Compound  Space group  System  Method  Volume [Å³/atom]  measured
ordered Ge0.125Si0.875  Pmm2, orthorhombic  -  GFN1-xTB (tight binding)  22  -
Pb2ZnF6  I4/mmm, tetragonal  -  SevenNet-0 (machine-learned potential)  15  -
ordered In0.5Ga0.5As0.5Sb0.5  R3m, rhombohedral  -  optB88-vdW  31  -
TiO2  P6_222, hexagonal  -1% equibiaxial strain in (10-10)  PBE  20  unstrained TiO2 (P42/mnm): volume 10.39 Å³/atom (diffraction)
Ga3AsSb2  P3m1, trigonal  +3% equibiaxial strain in (0001)  LDA  27  -
alpha-Ge  -  -  GFN1-xTB (tight binding)  24  volume 22.64 Å³/atom (298 K, diffraction)
ordered NaBa1.5Sr1.5  R3m, rhombohedral  -  SevenNet-0 (machine-learned potential)  54  -
MgGeSi2O6  R3  -  rev-vdW-DF2  12  -
TiPdSi2  P2_1/m, monoclinic  under an applied pressure of 3 GPa  PET-OMAD-S (machine-learned potential)  14  -
RhPt2Ni  P3m1, trigonal  -  PET-OMat-S (machine-learned potential)  14  -
CoH  Fm-3m  -  PBE  6  -
MgZn2O3  Imm2  -  SevenNet-l3i5 (machine-learned potential)  12  -
θ-CuGa2  P4/mmm, tetragonal  -  PBE  16  volume 15.59 Å³/atom (diffraction)
Pb2SnTiO6  I4mm, tetragonal  -  PBEsol+U  13  -
MgCo4O5  R3m, rhombohedral  -  PBE  12  -
TaW6  Fmmm  +1% biaxial strain in the (010) plane  PBE  17  -